rhombohedral RuNi3Si4 (R3) was studied in DFT-PBE, where its density of states within about 0.2 eV of the Fermi energy equals 0.350 states/eV per atom. Within DFT-PBE, Mg6ZnO7 (R-3m) is found to have an a-axis lattice constant of 3.014 Å, a lattice parameter c of 51.63 Å, a mass density of 3.965 g cm⁻³, an average nearest-neighbor distance of 2.125 Å, a min. O–1NN distance of 2.111 Å and a d_max from O to its first coordination shell of 2.163 Å. Within DFT-PBE, tetragonal Y6PbSn (P4/mmm) (remark: without LO-TO splitting) is found to have a maximum zone-center phonon frequency (no LO-TO splitting) of 160 1/cm. Within DFT-PBE, trigonal PbSiGe2 (P3m1) (+2% biaxial strain in the (0001) plane) is found to have a density of states within about 0.2 eV of the Fermi energy of 0.170 states/eV per atom. trigonal ScGe2SbTe5 (P3m1) (+2% biaxial strain in the (0001) plane) was studied in DFT (LDA), where its E(ε) − E(0) equals 6.136 meV atom⁻¹ and its half-trace of the in-plane stress tensor (compression negative) equals 1.707 GPa. Within rev-vdW-DF2, orthorhombic TiSiS2 (Pmm2) is found to have a total density of states (TDOS) at E_F of 0.172 states/eV per atom and a Fermi velocity averaged over the Fermi surface of 3.986 10⁵ m/s. Within MACE-MPA-0 (machine-learned potential), a nanosheet of zirconium disulfide (ZrS2) (+1.2% uniaxial strain in its plane, at right angles to a shortest lattice vector) is found to have a softest optical mode frequency at q = 0 (negative if unstable) of 161.1 1/cm. Within DFT-r2SCAN, monoclinic Ge2SiN4 (Pm) is found to have an average volume per atom of 11.8 Å³/atom. orthorhombic ordered Mo0.5W0.5O3 (Amm2) (+1.6% biaxial strain in the (001) plane) was studied in DFT-PBEsol (remark: doubtful), where its calculated E_g equals 1.14 eV. Within PET-OMAD-S (machine-learned potential), B4 magnesium oxide (+2.25% shear strain between [1-100] and [11-20]) (remark: without LO-TO splitting) is found to have a maximum zone-center phonon frequency (no LO-TO splitting) of 525 1/cm. When unstrained MgO (rocksalt, Fm-3m) is measured, the highest zone-centre phonon is 396.5 cm⁻¹ (single crystal, 295 K, infrared reflectance). Within SevenNet-0 (machine-learned potential), orthorhombic Sr2HfTiO6 (Amm2) (remark: without LO-TO splitting) is found to have a maximum zone-center phonon frequency (no LO-TO splitting) of 745 1/cm. Within DFT-PBE, Sn2Ge2STe3 (Cm) (+2% biaxial strain in the (010) plane, other dimensions held) is found to have an E(ε) − E(0) of 4.766 meV atom⁻¹ and a half-trace of the in-plane stress tensor (compression negative) of 1.331 GPa. orthorhombic lanthanum indate (Pnma) was studied in DFT-PBE, where its average volume per atom equals 14.5 Å³/atom. Measurements on it find a volume of 13.97 Å³/atom (295 K, diffraction). Within DFT-PBEsol, monoclinic ordered Hf0.625Ti0.375N (C2/m) is found to have a formation enthalpy of -1.95 eV per atom. Within DFT-HSE06, monoclinic TiGeSiO6 (P2) (-3% uniaxial strain along [010], other dimensions held) is found to have a calculated E_g^dir of 6.270 eV. Ti2W3CN4 (P3m1) (-1% biaxial strain in the (0001) plane) was studied in PET-MAD-S 1.6 (machine-learned potential), where its average volume per atom equals 9.9 Å³/atom.